## AgCu2, thin film exposing the (11-20) face, about 8 Å thick ({211} on the underlying cubic axes), with Pt for the outermost Ag
HSE06 results
calculated band gap: 0.00 eV

## Nb2Ru (space group No. 139), (001) face, 14.4 Å film
HSE06 results
calculated band gap: 0.00 eV

## Mg3Pd2Ag3 (space group No. 189), (10-10) face, 18.8 Å film
PBEsol results
calculated band gap: 0.00 eV

## HfPd4Al3 (space group No. 166)
HSE06 results
calculated band gap: 0.00 eV

## MoReS3Se (space group No. 10), 2D form, 2 layers
HSE06+D3(BJ) results
calculated band gap: 0.00 eV

## TaCuGe (space group No. 62), (001) face, 3.7 Å film
HSE06 results
calculated band gap: 0.00 eV

## Ni8Cu (space group No. 139)
PBEsol results
calculated band gap: 0.00 eV

## Nb4Ru5Ni (space group No. 12)
SG4 results
calculated band gap: 0.00 eV

## CsAg3Se2 (space group No. 12)
r²SCAN results
calculated band gap: 0.50 eV

## Y6CSe3S2 (space group No. 12), (010) face, 5.8 Å film
BEEF-vdW results
calculated band gap: 0.00 eV

## Hf2TaSe6 (space group No. 148), 2D form, 1 layer
HSEsol results
calculated band gap: 0.00 eV

## Ga2Al3BSb6 (space group No. 8)
HSE06 results
calculated band gap: 0.57 eV

## A-type Ho2O3
HISS results
remark: not the ground state
calculated band gap: 6.23 eV
experiment: Ho2O3 (Ia-3): band gap 5.3 eV

## ordered MoSe0.5Te1.5 (space group No. 6), 2D form, 1 layer
r²SCAN+D3(BJ) results
calculated band gap: 0.00 eV

## Ga2Te5 (space group I4/m), (101) surface, 20.6 Å film
HSE06 results
calculated band gap: 1.53 eV
experiment: Ga2Te5 (I4/m): smallest direct gap 1.36 eV (film, optical absorption corrected for scattering)

## Au2CuZn4 (space group No. 166), (0001) face, 20.4 Å film
WC results
calculated band gap: 0.00 eV